Simulation summary

With r2SCAN meta-GGA, we obtain for tetragonal lithium zirconium cobalt silicide (LiZrCoSi) (P4_2/mmc) a density of 5.712 g/cm³ and a mean distance to the nearest neighbour of 2.596 Å.
With DFT (PBEsol), we obtain for tetragonal CoPd4Ni2Cu intermetallic (P4mm) a density of 10.84 g/cm³, a mean distance to the nearest neighbour of 2.590 Å, a lattice constant a of 2.671 Å, a lattice constant c of 14.29 Å and a mean distance from the Pd site to its 12 nearest neighbours of 2.623 Å.
With r2SCAN+D3(BJ), we obtain for monoclinic Bi7SbSe12 (Pm) a density of 7.431 g/cm³, a mean distance to the nearest neighbour of 2.760 Å, a lattice constant a of 11.55 Å, a lattice constant b of 4.104 Å, a lattice constant c of 11.94 Å and a β of the conventional cell of 90.30 °.
With r2SCAN meta-GGA, we obtain for tetragonal Ca3GeHfO7 (I4mm) a density of 5.290 g/cm³, a mean distance to the nearest neighbour of 2.038 Å, a lattice constant a of 3.952 Å, a lattice constant c of 19.42 Å and a mean distance from the Ca site to its first shell of neighbours of 2.698 Å.
With DFT (PBEsol), we obtain for triclinic As2Mg2MnO8 (P-1) a density of 3.919 g/cm³, a mean distance to the nearest neighbour of 1.779 Å, a lattice constant a of 5.287 Å, a lattice constant b of 5.296 Å, a lattice constant c of 6.600 Å and a mean distance from the Mn site to its 4 nearest neighbours of 2.074 Å.
With HSE06+D3, we obtain for monoclinic bismuth selenide (BiSe2) (C2/m) a density of 7.279 g/cm³, a mean distance to the nearest neighbour of 2.585 Å, a lattice constant a of 16.67 Å, a lattice constant b of 4.159 Å, a lattice constant c of 12.19 Å and a β of the conventional cell of 127.6 °.
Calculations on calcite-type AlBO3 with HSE06 hybrid DFT yield a density of 3.609 g/cm³, a mean distance to the nearest neighbour of 1.485 Å, a lattice constant a of 4.460 Å, a lattice constant c of 13.75 Å and a mean distance from the Al site to its 6 nearest neighbours of 1.924 Å. As measured, it has a = 4.464, c = 13.745 Å (diffraction).
Calculations on trigonal La6O6S2Se (P-31m) with r2SCAN meta-GGA yield a density of 5.901 g/cm³, a mean distance to the nearest neighbour of 2.544 Å, a lattice constant a of 7.043 Å, a lattice constant c of 7.026 Å and a mean distance from the La site to its 4 nearest neighbours of 2.427 Å.